lithia (Li2O) (Fm-3m)
functional: GGA-PBE
isotropic shear modulus: 67.9 GPa
isotropic Young's modulus: 159 GPa
isotropic Poisson's ratio: 0.168
elastic constant C11: 202 GPa
elastic constant C12: 17.9 GPa
elastic constant C13: 17.9 GPa
experiment: Young's modulus 140 GPa (ceramic), C11 202 GPa (300 K, inelastic neutron scattering), C12 21.5 GPa (300 K, inelastic neutron scattering)